Within PBEsol+DMFT, CrFe2GaC in No. 123 is found to have a long-time d-shell moment in the paramagnet (maximum over sites) of 1.293 μ_B and a maximum instantaneous local moment of a d shell of 2.349 μ_B.
NbS2 in No. 8 was studied in PBEsol, where its DOS near EF (about ±0.4 eV) equals 0.721 states/eV per atom.
Within PBEsol, La2AlSi in No. 38 (remark: without LO-TO splitting) is found to have a highest Γ-point phonon frequency of 342 1/cm.
Within r²SCAN+D3(BJ), iodine incorporated on the selenium sublattice (site 3 of 4) in PtSSe in No. 8 (12.5% I substitution) is found to have a lattice parameter a of 22.25 angstrom, a lattice constant b of 3.648 angstrom, a cell length c of 6.318 angstrom, an average bond length at the dopant site (3 nearest neighbors) of 2.735 angstrom and a change in average atomic volume of 2.931 %.
Within HSE06, a neutral vacant nitrogen site (site 3 of 4) in TaW3N4 in No. 25 (32 atoms/cell) is found to have a DOS near EF (about ±0.4 eV) of 0.328 states/eV per atom.
Within r2SCAN, a neutral vacant potassium site in KTaO3 in No. 65 (30-site supercell, all Δμ = 0 relative to the elemental phases) is found to have a formation energy of 4.49 eV.
Within r2SCAN, Ag3AuSe2 in R32 (remark: doubtful: it includes the strain energy of another functional's geometry) is found to have a formation energy of -0.10 eV/atom. Measurements on Ag3AuSe2 (I4132) find a formation enthalpy of -77 kJ/mol (at 298 K, by galvanic cell measurements).
Within r2SCAN, zinc incorporated on the gold sublattice in Pd3AuBi6Sb2 in No. 148 (1 out of 4) is found to have a substitutional energy of 0.54 eV.
Sodium incorporated on the aluminum sublattice in C54 RuAl2 (6.25% Na substitution) was studied in HSE06, where its calculated largest gap near EF equals 0.314 eV and its calculated E_gap (HOMO-LUMO) equals 0.000 eV. When undoped RuAl2 (Fddd) is measured, the band gap is 0.3 eV (polycrystal, 95% dense, Arrhenius fit of resistivity above 500 K).
Within HSE06, a MgY4In3(100) slab in No. 139 (7.9 Å thick film) is found to have a calculated energy gap of 0.00 eV.
A 2D slab of AuHS in No. 39 (3-layer stack) was studied in r²SCAN+D3(BJ), where its energy of cleavage equals 0.40 J m⁻².
Within HSE06, Ba4As2S in No. 227 is found to have a calculated energy gap of 1.53 eV.
tetragonal SiS2 in I-42d was studied in HSE06, where its calculated largest gap near EF equals 4.227 eV and its calculated E_gap (HOMO-LUMO) equals 4.227 eV.
Within HSE06, Cs2AgNbS4 in No. 70 is found to have a calculated energy gap of 3.25 eV.
Neutral scandium on the thallium site (site 2 of 2) in RbScTl2I6 in No. 146 (30 atoms/cell) was studied in LAK, where its M_tot per cell equals 2 μ_B and its largest local spin magnetic moment μ_spin equals 0.577 μ_B.
BaMgPt2In in No. 119 was studied in LDA, where its formation energy equals -0.75 eV/atom.
a MoPt5(10-10) slab in No. 189 (8.3 Å thick film) was studied in r²SCAN+SOC, where its calculated energy gap equals 0.00 eV.
Within SevenNet-0 (machine-learned potential), Mn5Fe2Ni3 in No. 65 is found to have an atomic volume of 11.9 Å3/atom.
Within r2SCAN, Sc2Ni2Si in No. 71 is found to have a DOS near EF (about ±0.2 eV) of 0.730 states/eV per atom.
an Au5Ag4Al(110) slab in No. 123 (6.2 Å thick film) was studied in r2SCAN, where its surface energy σ equals 1.02 J m⁻².
ordered Hg0.5Zn0.5S in No. 26 was studied in HSE06, where its lattice parameter a equals 3.981 angstrom, its lattice constant b equals 6.960 angstrom, its cell length c equals 6.571 angstrom, its D_calc equals 6.021 g/cm3, its mean nearest-neighbour distance equals 2.404 angstrom and its closest atom–atom distance equals 2.346 angstrom.
Cd4Hf3SnO12 in No. 2 was studied in PBEsol, where its atomic volume equals 12.3 Å3/atom.
Within HSE06, sulfur incorporated on the selenium sublattice in Pd2Se3 in No. 167 (1 out of 24) is found to have a DOS near EF (about ±0.4 eV) of 0.424 states/eV per atom.
Within r2SCAN, Pd8InGa2 in No. 71 is found to have a DOS near EF (about ±0.4 eV) of 0.368 states/eV per atom.
A neutral interstitial oxygen atom in AuAg7 in No. 225 (32 atoms/cell) was studied in r2SCAN (remark: doubtful), where its DOS near EF (about ±0.4 eV) equals 0.270 states/eV per atom.
Within r2SCAN, a neutral vacant beryllium site (10-fold site) in Be12Nb in No. 139 (52-site supercell, μ_Nb at the Nb-rich limit) is found to have a formation energy of 1.76 eV.
millerite (NiS) in No. 160 was studied in PBEsol, where its atomic volume equals 13.2 Å3/atom. In the lab, it shows a volume of 14.02 Å³/atom (diffraction).
Within PBEsol+DMFT, FeCo2Ni4 in No. 160 is found to have a long-time d-shell moment in the paramagnet (maximum over sites) of 1.943 μ_B and a maximum instantaneous local moment of a d shell of 2.447 μ_B.
Sr3Ca4Zn in No. 123 was studied in HSE06, where its DOS near EF (about ±0.2 eV) equals 0.970 states/eV per atom.
Within HSE06, BaZnIn in No. 12 is found to have a DOS near EF (about ±0.4 eV) of 0.590 states/eV per atom.
Within HSE06, Al6N5P in No. 157 is found to have a calculated largest gap near EF of 4.411 eV and a calculated E_gap (HOMO-LUMO) of 4.411 eV.
a Pb2PdCl6(001) slab in No. 14 (8.1 Å thick film) was studied in HSE06, where its EA equals 4.35 eV.